Simulation summary

NiAs-type niobium monosulfide, biaxially strained by -3% in the (10-10) plane
functional: MACE-MPA-0 (machine-learned potential)
volume: 15.5 Å³/atom
expt.: unstrained NbS (P63/mmc): volume 15.42 Å³/atom (diffraction)

SbNS2F6 [C2/m], at 2 GPa
functional: PET-OMat-S+D3(BJ) (machine-learned potential)
softest optical mode frequency at q = 0 (negative if unstable): 52.18 cm^-1